{"formula": "EuPbTe2", "sg": "No. 166", "xc": "DFT-PBE", "formation energy from the elements [eV/atom]": -1.0}
{"formula": "La2YAl3O9", "sg": "No. 164", "case": "+1.6% uniaxial strain along [11-20]", "xc": "DFT-PBE", "average electron effective mass [mₑ]": 0.54}
{"formula": "ScPb2BiO6", "sg": "No. 25", "xc": "revTPSS", "remark": "doubtful: it includes the strain energy of another functional's geometry", "formation energy from the elements [eV/atom]": -1.6}
{"formula": "AlP", "sg": "P63/mmc", "xc": "DFT-r2SCAN", "cell volume per atom [Å3/atom]": 20}
{"formula": "BiTe", "sg": "No. 194", "case": "started as wurtzite", "xc": "HSEsol", "calculated bandgap energy [eV]": 0.0}
{"formula": "PbSi3C2Ge2", "sg": "No. 156", "xc": "rev-vdW-DF2", "cell volume per atom [Å3/atom]": 17}
{"formula": "InBPAs", "sg": "No. 160", "xc": "DFT (LDA)", "formation energy from the elements [eV/atom]": 0.1}
{"formula": "Sn5S3Se7", "sg": "No. 8", "case": "+2.25% shear strain between [010] and [100]", "xc": "HSE06@PBE", "calculated bandgap energy [eV]": 1.2}
{"formula": "body-centered cubic Ti", "xc": "DFT-PBEsol", "DOS near E_F (about ±0.2 eV) [states/eV per atom]": 2.153, "avg. Fermi velocity v_F [10⁵ m/s]": 3.116}
{"formula": "CdZnSe2", "sg": "No. 160", "xc": "PET-OMAD-S (machine-learned potential)", "energy relative to the P3m1 phase [meV atom⁻¹]": -1.71}
{"formula": "Sc6InN7", "sg": "No. 12", "case": "+6.75% shear strain between [010] and [100]", "xc": "DFT-PBE", "elastic strain energy [meV atom⁻¹]": 25.91, "stress in shear [GPa]": 10.50}
{"formula": "SnMgO2", "sg": "No. 11", "xc": "PBE+D3(BJ)", "formation energy from the elements [eV/atom]": -1.9}
{"formula": "Ta5MoC3N3", "sg": "No. 156", "case": "+1% uniaxial strain along [11-20]", "xc": "revPBE", "DOS near E_F (about ±0.4 eV) [states/eV per atom]": 0.355}
{"formula": "InAl2P3", "sg": "No. 156", "case": "+2.4% shear strain between [0001] and [1-100]", "xc": "GW (G0W0@LDA)", "calculated minimum direct energy gap [eV]": 2.295}
{"formula": "MoPBr", "sg": "No. 187", "xc": "LAK", "DOS near E_F (about ±0.2 eV) [states/eV per atom]": 1.101}
{"formula": "thiospinel CuTi2S4", "sg": "Fd-3m", "case": "-2% biaxial strain in the (001) plane", "xc": "DFT (LDA)", "cell volume per atom [Å3/atom]": 16, "measured": "unstrained CuTi2S4 (Fd-3m): volume 17.89 Å³/atom (293 K, diffraction)"}
{"formula": "TiVP4O14", "sg": "No. 1", "case": "+2% biaxial strain in the (001) plane", "xc": "DFT-PBEsol", "largest single-site spin moment (m_max) [μ_B]": 0.985}
{"formula": "β-GaSe", "sg": "P63/mmc", "case": "+2.4% biaxial strain in the (0001) plane, other dimensions held", "xc": "PBE+D3(BJ)", "mean NN distance [angstrom]": 2.479, "shortest Ga–X distance (X in the first shell) [angstrom]": 2.453, "largest Ga–ligand distance in the first coordination shell [angstrom]": 2.504}
{"formula": "WMoS4", "sg": "P-6m2", "xc": "PBE+D3(BJ)", "cell volume per atom [Å3/atom]": 17}
{"formula": "InCoO3", "sg": "No. 194", "xc": "PW91", "formation energy from the elements [eV/atom]": -1.2}
{"formula": "Ge3Si3N8", "sg": "No. 174", "case": "-3% uniaxial strain along [11-20], other dimensions held", "xc": "DFT-PBEsol", "elastic strain energy [meV atom⁻¹]": 11.09, "σ (uniaxial, tension positive) [GPa]": -10.26}
{"formula": "ZnHgS2", "sg": "No. 115", "case": "+1.5% uniaxial strain along [100]", "xc": "SevenNet-0 (machine-learned potential)", "elastic strain energy [meV atom⁻¹]": 0.890, "σ (uniaxial, tension positive) [GPa]": 0.805}
{"formula": "ScSbSe3", "case": "ultrathin sheet", "xc": "PBEsol+SOC", "remark": "doubtful", "valence band maximum below the vacuum level [eV]": 5.0}
{"formula": "cubic CaRuO3", "xc": "PBE+rVV10L", "DOS near E_F (about ±0.2 eV) [states/eV per atom]": 0.415, "near-E_F spin polarization [%]": -5.17, "largest single-site spin moment (m_max) [μ_B]": 1.332}